First-principles data

## full-Heusler LiIrGa₂
PBE results
mean atomic volume: 14.3 Å³/atom
measured: volume = 13.53 Å³/atom (diffraction)

## K₂SbNbO₆ (No. 6)
PBEsol results
remark: doubtful: it relaxed to a cell whose proportions differ from the given one's by over 8%
mean atomic volume: 12.7 Å³/atom

## ordered In₀.₅Ga₀.₅P₀.₅As₀.₅ (No. 160)
PBE results
mean atomic volume: 25.1 Å³/atom

## ZrGeO₄ (zirconium germanate) (No. 119)
PET-OMAD-S (machine-learned potential) results
mean atomic volume: 12.4 Å³/atom
measured: ZrGeO4 (I41/a): volume = 10.41 Å³/atom (diffraction)

## Ag2LiScCl6 (Fm-3m), at 3 GPa
MACE-MPA-0 (machine-learned potential) results
mean atomic volume: 21.9 Å³/atom

## ordered Ga₀.₅In₀.₅N (No. 156)
PBE results
mean atomic volume: 13.9 Å³/atom

## ordered Ge₀.₅Si₀.₅O₂ (No. 113), +1% uniaxial strain parallel to [001]
PET-MAD-S 1.6 (machine-learned potential) results
mean atomic volume: 8.6 Å³/atom

## PtCu (No. 166)
MACE-MPA-0 (machine-learned potential) results
mean atomic volume: 14.1 Å³/atom

## Cd₃MnAs₂I₂ (No. 156), ferromagnetic configuration
PBEsol results
mean atomic volume: 31.9 Å³/atom

## alpha-quartz-type aluminum phosphate, biaxially strained by -0.8% in the (11-20) plane
r2SCAN results
mean atomic volume: 12.8 Å³/atom
measured: unstrained AlPO4 (P3221): volume = 12.88 Å³/atom (298 K, diffraction)

## ordered Zn₂Sn₀.₅Si₀.₅O₄ (No. 82)
MACE-MPA-0 (machine-learned potential) results
mean atomic volume: 12.9 Å³/atom

## GaTaAs₂Br₂ (No. 6), under 1 GPa pressure
PET-MAD-S 1.6+D3(BJ) (machine-learned potential) results
mean atomic volume: 22.8 Å³/atom